DFT results

MgCdZn4Te6 in Pmm2 by PBEsol (remark: doubtful) => static ε_r 11.0
InAlO3 in R3m, +1% uniaxial strain parallel to [11-20] by PBEsol+D3(BJ) => E_strained − E_unstrained 0.647 meV atom⁻¹, uniaxial stress (tension positive) 1.859 GPa
MgHfPtZn in F-43m, biaxially strained by -0.75% in the (001) plane by r²SCAN => near-Fermi-level density of states (DOS, window half-width ≈ 0.2 eV) 0.421 states/eV per atom, Fermi velocity averaged over the Fermi surface 4.515 10⁵ m/s, E_strained − E_unstrained 0.526 meV atom⁻¹, average in-plane normal stress (+ tensile, − compressive) -0.744 GPa
Nb2S5 in Fdd2 by r²SCAN (remark: doubtful: this method may have relaxed the cell to another structure than the given one) => lowest zone-centre optic mode frequency (negative when imaginary) -67.02 1/cm, ⟨ε_∞⟩ 4.937
In2Ga2As2PSb in Cmm2 by r2SCAN+rVV10 (remark: doubtful: it includes the strain energy of another functional's geometry) => energy of mixing ΔE_mix (reference states: In2Ga2P3Sb and In2Ga2As3Sb, both in space group Cmm2) 2.525 meV atom⁻¹
Y2VPO8 in I-4m2 by LDA => calculated bandgap 3.21 eV
Ta2CrIr in P4/mmm, -2.4% biaxial strain in the (001) plane by PBEsol => average volume per atom 14.9 Å³/atom
MgB2GeO6 in R-3 by HLE16 => hole conductivity effective mass (directional harmonic mean) 1.849 m_e
SiGe in P4322, +2.4% uniaxial strain along [001] by HSEsol => calculated lowest direct bandgap 0.922 eV
In3GaTe2S2 in Cm by MS0 (remark: doubtful: it includes the strain energy of another functional's geometry) => ΔH_f -0.42 eV atom⁻¹
Cd5ZnS4Te2 in Cm by PBEsol => incompressibility 54 GPa
ZrPdTe4 in P-3m1 by PBEsol => C33 56.68 GPa, C44 23.53 GPa, ρ_0λ averaged over transport directions 31.32 10⁻¹⁶ Ω m², in-plane ρ_0 × λ (⊥ c) 26.07 10⁻¹⁶ Ω m², ρλ figure of merit for c-axis transport 52.38 10⁻¹⁶ Ω m², Poisson's ratio ν_H in the Hill approximation 0.253
rock-salt gallium mononitride, biaxially strained by -3% in the (111) plane, cell otherwise fixed by GFN1-xTB (tight binding) => E_strained − E_unstrained 18.91 meV atom⁻¹, average in-plane normal stress (+ tensile, − compressive) -9.874 GPa
Li2MgHgBi2 in P-4m2 by LDA => ΔH_f -0.34 eV atom⁻¹
Sr2Cd2SiGe in P4mm by PBEsol (remark: doubtful) => ρ(300 K) 71.9 micro-ohm cm
NbVPd2 in P4/mmm by r2SCAN+SOC (remark: doubtful) => Fermi velocity averaged over the Fermi surface 4.076 10⁵ m/s
HfMo2PtS8 in C2/m by LDA => near-Fermi-level density of states (DOS, window half-width ≈ 0.4 eV) 0.509 states/eV per atom
Sr4Ti3O10 in I4/mmm, -0.5% biaxial strain in the (001) plane by r2SCAN+D3(BJ) (remark: without LO-TO splitting) => maximum zone-center phonon frequency (no LO-TO splitting) 742 1/cm
CdAlPS in R3m by LDA (remark: without LO-TO splitting) => maximum zone-center phonon frequency (no LO-TO splitting) 431 1/cm
Pb3Zn2S2Se3 in R3m by HSE06 => calculated lowest direct bandgap 1.246 eV, hole conductivity effective mass (directional harmonic mean) 0.520 m_e
La6As3P in Cm, +1% uniaxial strain parallel to [100] by r²SCAN => largest P–ligand distance in the first coordination shell 3.052 Å
Li4SnSiS6 in Cm by HISS => calculated bandgap 4.13 eV
L12 NbZn3 by LDA => average volume per atom 14.2 Å³/atom [experiment: volume = 15.22 Å³/atom (diffraction)]
MgTiCuZn in F-43m by LDA => ΔH_f -0.13 eV atom⁻¹
TiTa4Mo in C2/m, -0.75% uniaxial strain along [100] by HSE06 => average volume per atom 17.4 Å³/atom
InSbTe3 in R3m by rVV10 => near-Fermi-level density of states (DOS, window half-width ≈ 0.2 eV) 0.166 states/eV per atom
Li2MgCdBiSb in Pmm2 by WC (remark: doubtful: it includes the strain energy of another functional's geometry) => energy of mixing ΔE_mix (reference states: Li2MgCdBi2 and Li2MgCdSb2, both in space group P-4m2) 2.814 meV atom⁻¹
Pd2In3 in P-3m1, +2.4% strain along [0001], no Poisson relaxation by r²SCAN => mean nearest-neighbour distance 2.785 Å, largest In–ligand distance in the first coordination shell 3.317 Å
pyrite-type MgSe2 in Pa-3 by PBEsol => lowest zone-centre optic mode frequency (negative when imaginary) 71.04 1/cm, lattice thermal conductivity at 300 K, averaged over x, y and z 5.674 W/mK, mean κ_lat of the monoisotopic crystal at T = 300 K 6.092 W/mK
Y4Au3Li in P4/mmm, -1.2% biaxial strain in the (001) plane by r²SCAN => lowest zone-centre optic mode frequency (negative when imaginary) 38.56 1/cm
Ge3C in R3m, -2.25% uniaxial strain parallel to [11-20] by r²SCAN => direction-averaged Drude plasma frequency 2.050 eV, ρ_0λ averaged over transport directions 62.05 10⁻¹⁶ Ω m², E_strained − E_unstrained 4.050 meV atom⁻¹, uniaxial stress (tension positive) -3.314 GPa
NbPt in Amm2 by r2SCAN+SOC => near-Fermi-level density of states (DOS, window half-width ≈ 0.2 eV) 0.883 states/eV per atom